DFT results

crystal	space group	theory	result	experiment
HgZnSe2	Pna2_1	r2SCAN+rVV10	calculated least direct gap 0.52 eV	-
MgFe2O4(001) slab	P4_122	the study of adsorption in HSE06+D4 (starting from r2SCAN's structures)	adsorption energy of H by HSE06+D4 -2.51 eV	-
Pr2SiO4Te	Pbcm	r2SCAN	volume 16 Å³/atom	volume 16.14 Å³/atom (diffraction)
Sc4ZrN4	I4/m	r2SCAN	bulk modulus 177 GPa	-
LuScPd	I4_1/amd	r2SCAN	density 8.49 g/cm³; energy above competing phases 8 meV/atom; cohesive energy 4.81 eV/atom; states at Fermi level 0.55 per eV per atom	-
Rb4Co2W2N7	P-1	r2SCAN	largest atomic moment 2.36 μB; magnetisation 0.04 T; lead of parallel spins over the best other order -97 meV per magnetic atom	-
Sc2ZrGa	Pnma	r2SCAN	largest atomic moment 0.51 μB; magnetisation 0.00 T; size of the spin polarisation at Fermi level 0.00 %; lead of parallel spins over the best other order -4 meV per magnetic atom	-
CdBe3Te4	Pmn21	HSE06	calculated least direct gap 2.73 eV	-
Fe6CoZn	P4/mmm	r2SCAN	largest atomic moment 2.94 μB; magnetisation 2.19 T; size of the spin polarisation at Fermi level 35 %; lead of parallel spins over the best other order 31 meV per magnetic atom	-
TiNi2Pt	Cmcm	r2SCAN	bulk modulus 227 GPa	-
LiIrPd3Zn3(11-23) slab	R-3m	r2SCAN	surface energy 1.7 J/m2	-
LaLu5Mg4Ga2HfGe3O24	C2	r2SCAN	volume 12 Å³/atom	-